First-principles data

At the PBEsol level, CdPO3 (R3) (ε_[0001] = +2.4%, uniaxial) shows an E(ε) − E(0) of 0.964 meV per atom and an applied uniaxial stress (σ > 0 for tension) of 0.875 GPa.
At the rev-vdW-DF2 level, AgCu5Al2 (R-3m) shows an electronic DOS in a window of about ±0.2 eV centered on the Fermi energy of 0.272 states/eV per atom.
At the PET-MAD-S 1.6 (machine-learned potential) level, W3Ta (P2/m) shows a Voigt–Reuss–Hill shear modulus of 104.8 GPa, an E_Hill of 269.8 GPa, an isotropic Poisson ratio (VRH) of 0.287, a longitudinal sound velocity v_l (polycrystalline) of 4.349 km s⁻¹, a shear sound speed (polycrystalline) of 2.377 km s⁻¹ and a Debye temperature (elastic) of 310.6 K.
At the PBE level, zinc blende GaN (F-43m) shows a volume per atom of 12 Å3/atom. In experiments on GaN (P63mc), the volume is 11.52 Å³/atom (diffraction).
At the SevenNet-0 (machine-learned potential) level, Hf2N2O (C2/c) (-3% biaxial strain parallel to (001)) shows a volume per atom of 12 Å3/atom.
At the PBEsol level, tetragonal MoSi2 shows an a of 3.194 Å, a unit cell dimension c of 7.829 Å, a density ρ of 6.325 g/cm³, an avg. NN distance r_NN of 2.590 Å, a shortest Mo–neighbor distance in the first coordination shell of 2.602 Å and a first-shell Mo bond distance (max.) of 2.623 Å. When it is measured, a = 3.2, c = 7.88 Å (tetragonal) and the density is 6.2 g/cm³ (tetragonal, 293 K).
At the PBE+D3 level, InBP2 (R3m) (at 6 GPa) shows an electronic density of states at the Fermi level N(E_F) of 0.170 states/eV per atom and a Fermi velocity averaged over the Fermi surface of 4.675 10⁵ m/s.
According to PBEsol, Ba3GeS4 (Pm-3m) has an incompressibility of 49 GPa.
At the PBEsol level, CsCl-type ScRu (at 12 GPa) shows a volume per atom of 15 Å3/atom. When ScRu (Pm-3m) at ambient pressure is measured, the volume is 16.43 Å³/atom (diffraction).
According to PBEsol, TiCo (Pm-3m) (at 12 GPa) has a Fermi velocity averaged over the Fermi surface of 3.395 10⁵ m/s, a DOS spin polarization near E_F of 2.42 % and a ρ × λ (directional average) of 5.384 10⁻¹⁶ Ω m².
According to LDA, RuCuGa4 (Pmmm) has a ΔH_f of -0.2 eV per atom.
According to RPBE+D3, Mg2Zn4Se3Te3 (P3m1) has a volume per atom of 27 Å3/atom.
At the r2SCAN level, YNbO4 (P21) shows a volume per atom of 12 Å3/atom. In the lab, YNbO4 (C2/c) shows a volume of 12.22 Å³/atom (diffraction).
According to PW91, TaP (P-6m2) has a frequency of the lowest Γ-point optical mode (negative values denote imaginary frequencies) of 324.0 cm^-1.
According to r2SCAN, InGaPAs (R3m) has a ΔH_f of -0.4 eV per atom.
At the LDA (VWN) level, Zn2SeTe (P-6m2) (lattice parameters set to Mn2SeTe values) shows an electronic DOS in a window of about ±0.2 eV centered on the Fermi energy of 0.229 states/eV per atom and a Fermi velocity averaged over the Fermi surface of 4.822 10⁵ m/s.